Calculated properties

Q: What does PBE give for Tm<sub>3</sub>Co<sub>6</sub>Hg<sub>2</sub> (Im-3m)?
A: The lattice constant a is 9.111 Å.

In the lab, unstrained Si3N4 (P63/m) shows a volume of 10.39 Å³/atom (200 K, diffraction).
Q: What does PBEsol give for beta-silicon nitride (P6<sub>3</sub>/m) ((0001) plane strained biaxially by -0.8%)?
A: The average volume per atom is 10.3 Å^3/atom.

Q: What does r²SCAN give for TaNbP2 (Imm2) (-3% biaxial strain in the (010) plane, other dimensions held)?
A: The computed bandgap energy is 0.00 eV.

Task: estimate the HSE06@PBE result for BaMgSe<sub>2</sub> (R-3m) (under 2 GPa).
Answer: computed bandgap energy 2.53 eV